With DFT-PBE, we obtain for PbZrBa₂O₆ (P4/mmm, #123) a formation energy of -2.48 eV/atom.
With DFT-PBE, we obtain for GaTlPAs (Pmm2, #25) (+1.5% biaxial strain in the (001) plane, other dimensions held) an energy relative to the unstrained cell of 4.298 meV/atom and a mean in-plane stress, positive in tension of 1.716 GPa.
Calculations on NbMnCoGa (F-43m) with DFT-PBEsol yield a formation energy of -0.27 eV/atom.
With DFT-r2SCAN, we obtain for MoSeTe (Amm2, #38) (remark: doubtful: it includes the strain energy of another functional's geometry) an energy relative to the Pm order of 10.43 meV/atom.
Calculations on Cs2Cu2TiSe4 (P42/mcm) with PET-MAD-S 1.6 (machine-learned potential) yield a volume of 27.5 Å³/atom. As measured, it has a volume of 27.08 Å³/atom (153 K, diffraction).
Calculations on ordered Zr₀.₂₅Hf₀.₇₅Si (Pmm2, #25) with DFT-PBE (remark: doubtful) yield a density of states within about 0.2 eV of the Fermi level of 0.461 states/eV per atom.
With DFT-r2SCAN, we obtain for CsCl-type AlNi (+1.6% biaxial strain in the (111) plane) a theoretical band gap of 0.00 eV. Measurements on unstrained AlNi (CsCl structure, Pm-3m) find a band gap of 0 eV (metallic, no gap).
With LAK, we obtain for Ni₂Fe (Fd-3m, #227) a magnetic moment of 1.45 μB/atom. Measurements on Ni2Fe (alloy, Fm-3m) find a saturation moment per atom of 1.444 μB (2 K, SQUID).
Calculations on Sc2InGa3N6 (P31m) with PET-OMat-S (machine-learned potential) yield a bulk modulus of 140 GPa.
With DFT-PBE, we obtain for RuCo4Si10 (I4/mmm) a formation energy of -0.43 eV/atom.
Calculations on hexagonal close-packed Al (+3% shear strain between [1-100] and [11-20]) with DFT-PBEsol (remark: doubtful: the differences between the cells may be largely numerical noise or rounding) yield a density of states within about 0.2 eV of the Fermi level of 0.415 states/eV per atom and a mean Fermi velocity of 14.83 10⁵ m/s.
Calculations on Ti₂PbBaO₆ (Imm2, #44) (-1.5% biaxial strain in the (001) plane) with PET-MAD-S 1.6 (machine-learned potential) yield an energy relative to the unstrained cell of 5.891 meV/atom and a mean in-plane stress, positive in tension of -5.071 GPa.
Calculations on B2 RbCl with DFT-PBE (remark: without LO-TO splitting) yield a highest zone-center phonon of 84 cm-1. Measurements on RbCl (Fm-3m) find a highest zone-centre phonon of 118 cm⁻¹ (film, far-infrared transmission).
With MACE-MPA-0 (machine-learned potential), we obtain for Ta₂O₅ (Pbam, #55) a volume of 17.4 Å³/atom. In experiments on Ta2O5 (Pmmm), the volume is 12.73 Å³/atom (diffraction).
With DFT-PBE, we obtain for BiCuOTe (P4/nmm, #129) (-0.5% biaxial strain in the (001) plane) an energy relative to the unstrained cell of 0.459 meV/atom and a mean in-plane stress, positive in tension of -0.594 GPa.
With rSCAN, we obtain for cubic HfO₂ (Fm-3m, #225) a theoretical smallest direct gap of 4.348 eV. In the lab, HfO2 (phase not stated) shows a smallest direct gap of 5.9 eV.
Calculations on MoMg₂N₂F (P-6m2, #187) with PET-MAD-S 1.6 (machine-learned potential) yield a volume of 11.2 Å³/atom.
With SevenNet-0 (machine-learned potential), we obtain for CdHgZnS3 (P3m1) (-1.2% biaxial strain in the (0001) plane) (remark: without LO-TO splitting) a highest zone-center phonon of 302 cm-1.
With DFT (LDA), we obtain for Bi₆TlIn₅ (P-4m2, #115) a lowest optical phonon at the zone centre (negative if imaginary) of 24.29 cm⁻¹.
Calculations on HgLi₃ (Fm-3m, #225) with DFT-r2SCAN yield a density of states within about 0.2 eV of the Fermi level of 0.385 states/eV per atom and a mean Fermi velocity of 8.502 10⁵ m/s.
Calculations on WMoS4 (Cm) (-3.6% biaxial strain in the (100) plane) with r2SCAN+D3(BJ) yield a theoretical smallest direct gap of 1.581 eV. In the lab, unstrained WMoS4 (alloy, P63/mmc) shows a smallest direct gap of 1.92 eV (80 K, reflectance).
Calculations on Au₅In₃O₄ (C2/m, #12) with PBE+D4 yield a density of states within about 0.4 eV of the Fermi level of 0.176 states/eV per atom.
Calculations on In₄NPSb₂ (R3m, #160) with DFT-PBE yield a density of states within about 0.2 eV of the Fermi level of 0.203 states/eV per atom.
With PBE0+D3(BJ), we obtain for TiHfSrBaO₆ (Pmmm, #47) (-3% uniaxial strain along [001]) a theoretical smallest direct gap of 4.635 eV.
Calculations on AlGaTlP₃ (Imm2, #44) with PET-MAD-S 1.6 (machine-learned potential) yield a volume of 22.6 Å³/atom.
Calculations on SnInAu₉Sb (P4mm, #99) with MACE-MPA-0 (machine-learned potential) yield a lowest optical phonon at the zone centre (negative if imaginary) of 12.91 cm⁻¹.
With DFT-PBE, we obtain for NiIrMn₆N₂ (P4/mmm, #123) (at 10 GPa) a theoretical band gap of 0.00 eV.
With SevenNet-l3i5 (machine-learned potential), we obtain for AuCrO₂ (R-3m, #166) (at 10 GPa) an elastic constant C44 of 22.07 GPa, a Poisson's ratio (Hill average) of 0.408, a longitudinal speed of sound in a polycrystal of 4.856 km/s, a transverse speed of sound in a polycrystal of 1.913 km/s and an elastic Debye temperature of 283.2 K.
With DFT (LDA), we obtain for WSe₃ (P4/mbm, #127) (+0.75% biaxial strain in the (001) plane) (remark: doubtful: the gap is so narrow that the bands may be crossed or inverted) a theoretical band gap of 0.10 eV.
With DFT-PBEsol, we obtain for PbAuNi₂ (Fm-3m, #225) a density of states within about 0.2 eV of the Fermi level of 0.611 states/eV per atom and a mean Fermi velocity of 5.784 10⁵ m/s.
With PET-OMat-S (machine-learned potential), we obtain for Al₅Ag₂Ni (Pmm2, #25) a volume of 15.6 Å³/atom.
With DFT-PBE, we obtain for Sn₃GeSi₂N₈ (Pm, #6) (-0.75% biaxial strain in the (001) plane) a theoretical smallest direct gap of 1.026 eV.